Computed values

Task: estimate the PBE0@PBE result for Re₃S₄Cl (space group P1̄) ((001) plane strained biaxially by +1.5%).
Answer: calculated Eg 2.68 eV

Q: What does PBE+D3(BJ) give for In₃GaSe₃S (space group P3m1) ((0001) plane strained biaxially by +3%)?
A: The wavenumber of the lowest-lying optical phonon at the Brillouin zone centre (negative if imaginary) is 21.72 cm⁻¹.

Q: What does DFT (LDA) give for yttrium hexaboride (space group Pm3̄m)?
A: The wavenumber of the lowest-lying optical phonon at the Brillouin zone centre (negative if imaginary) is 109.5 cm⁻¹.

Q: What does DFT-PBEsol give for a freestanding sheet of thorium tritelluride?
A: The calculated direct band gap is 0.749 eV.

Q: What does TPSS give for InAlAs₂ (space group P6̄m2)?
A: The calculated Eg is 0.00 eV.

Q: What does PBE+D3 give for LaLuO3 (space group Pnma)?
A: The calculated Eg is 4.65 eV.
Experiment gives LaLuO3 (Pnma) an optical gap of 5.6 eV (at an unstated temperature, on a single crystal).

Q: What does DFT-PBEsol give for hafnium silicate (space group F4̄3m) (remark: without LO-TO splitting)?
A: The top zone-centre optical mode is 1071 cm⁻¹.
Measurements on HfSiO4 (I41/amd) find a highest zone-centre phonon of 1018 cm⁻¹ (Raman spectroscopy).

Q: What does GFN1-xTB (tight binding) give for SnSi4C5 (space group R3m)?
A: The bulk modulus B0 is 199 GPa.

Q: What does DFT-PBE give for orthorhombic zinc tin nitride (space group Pna2₁)?
A: The density ρ is 6.360 g/cm^3, the nearest-neighbor distance averaged over all atoms is 2.069 Å, the lattice constant a is 5.897 Å, the lattice constant b is 6.796 Å, the unit-cell edge length c is 5.528 Å and the average nearest-neighbor distance at the 4-coordinate Sn site is 2.086 Å.
Experiment gives ZnSnN2 (Pna21) a = 5.954 Å (film, synchrotron XRD, on the paper's own axes).

Task: estimate the DFT-PBEsol result for InGa₃O₆ (space group R3) (under uniaxial strain of -0.75% in the [0001] direction).
Answer: strain energy 0.551 meV per atom and tension-positive uniaxial stress -1.776 GPa

Q: What does DFT-PBE give for t-hafnium oxide?
A: The GH is 40.32 GPa, the polycrystalline Young's modulus (Hill) is 112.4 GPa, the elastic modulus C11 is 353.0 GPa, the elastic modulus C12 is 226.0 GPa and the elastic modulus C13 is 59.93 GPa.
Experimentally, HfO2 (P21/c) has a shear modulus of 109.2 GPa (powder, sonic resonance at room temperature). Experimentally, HfO2 (monoclinic, P21/c) has a Young's modulus of 240 GPa (298 K).

Task: estimate the rigid-ion Morse (force field) result for MgCoO₂ (space group P3m1) (remark: not the ground state; without LO-TO splitting).
Answer: top zone-centre optical mode 644 cm⁻¹

Q: What does DFT-PBEsol give for NbTaC₂ (space group P4/mmm)?
A: The wavenumber of the lowest-lying optical phonon at the Brillouin zone centre (negative if imaginary) is 182.6 cm⁻¹.

Q: What does DFT-PBEsol give for Pb2ZrTiO6 (space group P4mm)?
A: The formation enthalpy is -2.48 eV atom⁻¹.

Q: What does MACE-MPA-0 (machine-learned potential) give for TaNbSe₅ (space group I4mm)?
A: The formation enthalpy is -0.27 eV atom⁻¹.

Task: estimate the GFN1-xTB (tight binding) result for SnSi5 (space group P3m1) (on the lattice of GeSi5).
Answer: bulk modulus B0 100 GPa

Task: estimate the vdW-DF-cx result for Co₃Cu₃Sn₂ (space group R3̄m).
Answer: electronic density of states near the Fermi level (within about 0.2 eV) 1.080 states/eV per atom, electron spin polarization in an energy window around EF -61.21 % and largest atomic spin magnetic moment 1.504 μB

Task: estimate the DFT-PBEsol result for Co₂NiCu₂ (space group P3m1) (under uniaxial strain of +1.5% in the [0001] direction).
Answer: lattice constant a 2.465 Å, unit-cell edge length c 20.60 Å, density ρ 9.305 g/cm^3, nearest-neighbor distance averaged over all atoms 2.448 Å, shortest Ni nearest-neighbour distance 2.435 Å and largest Ni–ligand distance in the first coordination shell 2.492 Å

Q: What does MACE-MPA-0 (machine-learned potential) give for L10 MnGa ((001) plane strained biaxially by +0.5%)?
A: The strain energy is 0.264 meV per atom and the ⟨σ∥⟩ (tension positive) is 0.609 GPa.

Q: What does DFT (LDA) give for NbMo (space group Cmmm) (external pressure of 8 GPa)?
A: The volume is 15.5 A^3/atom.

Task: estimate the SevenNet-l3i5 (machine-learned potential) result for HfZrMoNb₂N₅ (space group Imm2).
Answer: wavenumber of the lowest-lying optical phonon at the Brillouin zone centre (negative if imaginary) -89.98 cm⁻¹

Q: What does DFT-PBE give for In₃PSb₂ (space group Cmcm) (remark: doubtful: the cells may differ in a second way, such as a distortion that only some of them made, so their differences needn't come from the stated change)?
A: The density ρ is 6.508 g/cm^3, the nearest-neighbor distance averaged over all atoms is 2.823 Å, the lattice constant a is 5.841 Å, the lattice constant b is 19.21 Å and the unit-cell edge length c is 5.629 Å.

Q: What does GFN1-xTB (tight binding) give for Si3Sn (space group Fm-3m)?
A: The volume is 17.1 A^3/atom.

Q: What does CHGNet 0.3.0 (machine-learned potential) give for NaMnVF₆ (space group P4₂nm) ((001) plane strained biaxially by +1%)?
A: The strain energy is 0.601 meV per atom and the ⟨σ∥⟩ (tension positive) is 0.652 GPa.